{"formula": "MgZnO2", "sg": "R-3m", "case": "(11-20) surface, 9.0 Å film", "xc": "PBE", "calculated minimum vertical band gap [eV]": 1.220, "experimental value": "MgZnO2 (alloy, P63mc): band gap 4.5 eV (film)"}
{"formula": "aluminum nitride", "case": "(11-20) thin film, ~8 Å thick, outermost Al replaced by Sc", "xc": "PBE", "E_vac − E_VBM [eV]": 3.7}
{"formula": "defect stannite HgIn2Te4", "xc": "WC", "elastic constant C44 [GPa]": 20.06, "isotropic Poisson ratio (VRH)": 0.297, "v_L (polycrystal) [km s⁻¹]": 2.867, "polycrystalline shear wave velocity [km s⁻¹]": 1.541, "θ_D from elastic constants [K]": 157.5, "experimental value": "C44 21.4 GPa (defect stannite, single crystal, ultrasonic pulse superposition)"}
{"formula": "gallium selenide", "sg": "P-6m2", "case": "ultrathin sheet, 4-layer-thick film", "xc": "r²SCAN+D3(BJ)", "calculated minimum vertical band gap [eV]": 1.596, "experimental value": "bulk GaSe (ε, P-6m2): smallest direct gap 2.13 eV (single crystal, 4.2 K, magneto-optical absorption)"}
{"formula": "Cs2AgCuO2", "sg": "C2/m", "case": "(010) surface, 11.8 Å film", "xc": "PBE", "E_vac − E_VBM [eV]": 2.5}
{"formula": "tantalum pentoxide", "sg": "Cmmm", "case": "tin dopant on a tantalum site (Sn_Ta), sublattice concentration 1/8", "xc": "PBEsol", "a [Å]": 3.861, "b-axis length [Å]": 13.08, "c lattice constant [Å]": 3.876, "average distance from the impurity site to the 6 nearest atoms [Å]": 2.054, "volume change per atom [%]": 1.162}
{"formula": "In", "case": "(110) film, about 13 Å thick, with Ta for the outermost In", "xc": "LDA", "N(E) within ~0.2 eV of E_F [states/eV per atom]": 1.680}
{"formula": "α-lithium aluminate", "case": "neutral aluminum-site vacancy (V_Al), 64-atom supercell, referenced to the pure elements", "xc": "SevenNet-l3i5+D3(BJ) (machine-learned potential)", "energy of formation [eV]": 11.3}
{"formula": "Re2Cr", "sg": "P-3m1", "case": "(0001) face, slab thickness = 13.1 Å", "xc": "MACE-MPA-0 (machine-learned potential)", "surface energy σ [J m⁻²]": 2.3}
{"formula": "TaVO5", "sg": "P21/m", "case": "(010) face, slab thickness = 5.6 Å", "xc": "HSE06", "E_vac − E_VBM [eV]": 8.0}
{"formula": "Ti2SiGe", "sg": "C2/m", "xc": "PBE", "remark": "without LO-TO splitting", "highest-frequency Γ mode without LO–TO splitting [cm-1]": 348}
{"formula": "HfSnGe2O8", "sg": "Cm", "xc": "HSE06", "calculated E_gap [eV]": 3.8}
{"formula": "zinc-blende ZnS", "xc": "PBEsol", "calculated E_gap [eV]": 2.1, "experimental value": "band gap 3.54 eV (β, 300 K)"}
{"formula": "baddeleyite-type titanium dioxide", "case": "niobium dopant on a titanium site (Nb_Ti), 25% Nb doping", "xc": "PBEsol", "remark": "doubtful: the moment doesn't fit the electron count, so bands are partly filled on this k-mesh", "net spin magnetisation per cell [μ_B]": 0.707, "maximum atom-resolved spin moment [μ_B]": 0.137}
{"formula": "Bi3SbTe6", "sg": "Cm", "case": "sheet, 1 layer", "xc": "HSE06@PBE", "calculated E_gap [eV]": 1.4}
{"formula": "2H-SiC", "sg": "P63mc", "case": "(10-10) surface, 8.0 Å film, hydrogen-capped", "xc": "PET-MAD-S 1.6 (machine-learned potential)", "excess energy per unit surface area vs. the bulk and free H2 molecules [J m⁻²]": 0.088}
{"formula": "MgZnSiO4", "sg": "Imma", "case": "neutral O interstitial, 28-atom cell, from the pure elements", "xc": "r²SCAN+rVV10", "remark": "doubtful: it includes the strain energy of another functional's geometry", "energy of formation [eV]": 1.4}
{"formula": "WIrRu2O8", "sg": "P2/m", "xc": "PBE", "formation enthalpy [eV atom⁻¹]": -1.2}
{"formula": "9R lithium", "case": "neutral lithium self-interstitial (Li_i), 48-atom supercell, referenced to the pure elements", "xc": "PBEsol", "energy of formation [eV]": 0.7}
{"formula": "boron nitride", "sg": "P-6m2", "case": "ultrathin sheet, thickness 1 layer", "xc": "rev-vdW-DF2", "effective mass of electrons [m_e]": 0.96}
{"formula": "In3As2Sb", "sg": "I-4m2", "case": "(100) face, slab thickness = 4.4 Å", "xc": "LDA", "conduction band minimum below the vacuum level [eV]": 3.9}
{"formula": "Nb2CN", "sg": "Imm2", "case": "(100) face, slab thickness = 7.5 Å", "xc": "PBE", "surface energy σ [J m⁻²]": 2.7}
{"formula": "PtPdGe2", "sg": "Pmc21", "case": "(010) face, slab thickness = 18.4 Å", "xc": "PBEsol", "average nearest-neighbor distance [Å]": 2.471, "vertical distance between the film's topmost and bottommost nuclei [Å]": 17.09, "shortest interatomic distance d_min [Å]": 2.432}
{"formula": "cubic hafnium oxide", "xc": "r²SCAN", "average volume per atom [A^3/atom]": 11, "experimental value": "volume 11.15 Å³/atom (diffraction)"}